Computed values

AlAg2BSe4 (I-4) was studied in r2SCAN+rVV10, where its mean atomic volume equals 21.5 Å³/atom.

Na11Te4F3 (I-4m2) was studied in r2SCAN meta-GGA, where its mean atomic volume equals 22.1 Å³/atom.

Within r2SCAN meta-GGA, BeCuZr (P6_3/mmc) is found to have a mean atomic volume of 14.7 Å³/atom.

Within r2SCAN meta-GGA, Ba2HgSn (Fm-3m) is found to have a mean atomic volume of 37.6 Å³/atom.

InReTi2 (Fm-3m) was studied in r2SCAN meta-GGA, where its mean atomic volume equals 16.6 Å³/atom.

YTeBr (Pmmn) was studied in r2SCAN+D4, where its mean atomic volume equals 35.2 Å³/atom.

CsHS (I4/m) was studied in r2SCAN+rVV10, where its mean atomic volume equals 25.2 Å³/atom.

Within r2SCAN+rVV10, Sr2HgN (P-3m1) is found to have a mean atomic volume of 25.1 Å³/atom.

Th2As3S (P4mm) was studied in r2SCAN meta-GGA, where its mean atomic volume equals 23.4 Å³/atom.

CuC2N3 (Cmcm) was studied in optB86b-vdW, where its mean atomic volume equals 13.4 Å³/atom.

Mg2CaP2 (P-3m1) was studied in r2SCAN meta-GGA, where its mean atomic volume equals 21.6 Å³/atom.

Within r2SCAN+rVV10, GaLa3N (Pm-3m) is found to have a mean atomic volume of 25.8 Å³/atom.

GaMgGe (P-62m) was studied in r2SCAN meta-GGA, where its mean atomic volume equals 19.0 Å³/atom.

Within r2SCAN meta-GGA, NiSi2P3 (P1) (no spin) is found to have a mean atomic volume of 17.1 Å³/atom.

Within r2SCAN meta-GGA, tugarinovite (MoO2) is found to have a mean atomic volume of 10.9 Å³/atom. As measured, MoO2 (P21/c) has a volume of 10.83 Å³/atom (diffraction).

Within r2SCAN meta-GGA, ordered Mg0.8Hg0.2O (P3m1) is found to have a mean atomic volume of 10.7 Å³/atom.

Within r2SCAN+rVV10, 2H β-CuSCN is found to have a mean atomic volume of 16.6 Å³/atom. Measurements on CuSCN (Pbca) find a volume of 16.53 Å³/atom (diffraction).

SnIn2CaO6 (R3) was studied in HSE06 hybrid DFT, where its mean atomic volume equals 12.8 Å³/atom.

TiNa2O3 (C2/m) was studied in HSE06 hybrid DFT, where its mean atomic volume equals 11.1 Å³/atom.

Within r2SCAN+rVV10, FeLu2CF2 (Immm) is found to have a mean atomic volume of 13.6 Å³/atom.

AlZrNi2 (P6_3/mmc) (treated as non-magnetic) was studied in r2SCAN meta-GGA, where its mean atomic volume equals 14.5 Å³/atom.

Within r2SCAN+rVV10, BiSnTe (P3m1) is found to have a mean atomic volume of 33.4 Å³/atom.

Within r2SCAN meta-GGA, Be2CuNb2 (P4/mbm) is found to have a mean atomic volume of 12.8 Å³/atom.

CsNa(BF4)2 (R-3) was studied in r2SCAN meta-GGA, where its mean atomic volume equals 15.2 Å³/atom.